Calculated properties

[DFT (PBEsol)] lithium azide (LiN₃) [C2/m, no. 12]: modulus of elasticity in shear (isotropic) = 16.7 GPa, E_iso = 43.5 GPa, ν_iso = 0.302, C11 = 68.4 GPa, C12 = 20.1 GPa, C13 = 15.7 GPa
[B3LYP] YLF (lithium yttrium tetrafluoride): modulus of elasticity in shear (isotropic) = 35.9 GPa, E_iso = 94.0 GPa, ν_iso = 0.311, C11 = 123 GPa, C12 = 52.6 GPa, C13 = 60.1 GPa; vs experimental value: shear modulus 32 GPa, Young's modulus 76 GPa (laser rod material), Poisson's ratio 0.31 (Voigt average of ultrasonic elastic constants), C11 121 GPa (single crystal), C12 60.9 GPa (ultrasonic), C13 52.6 GPa (single crystal)
[HSEsol] rock-salt europous oxide: modulus of elasticity in shear (isotropic) = 65.4 GPa, E_iso = 161 GPa, ν_iso = 0.235, C11 = 208 GPa, C12 = 48.1 GPa, C13 = 48.1 GPa; vs experimental value: C11 192 GPa (78 K), C12 42.5 GPa (single crystal, 78 K, ultrasonic velocities)
[MS2] rock-salt LiCl [Fm-3m]: modulus of elasticity in shear (isotropic) = 24.4 GPa, E_iso = 60.1 GPa, ν_iso = 0.232, C11 = 63.2 GPa, C12 = 24.5 GPa, C13 = 24.5 GPa; vs experimental value: shear modulus 19.3 GPa, Young's modulus 47.97 GPa (NaCl structure, polycrystal, 298 K, Voigt-Reuss-Hill average of single-crystal constants, from single-crystal elastic constants), Poisson's ratio 0.248 (rock salt, 295 K, Hill average of measured single-crystal constants, ultrasonic pulse), C11 49.27 GPa (B1, single crystal, 298 K, adiabatic), C12 22.8 GPa (rock-salt, single crystal, 298 K)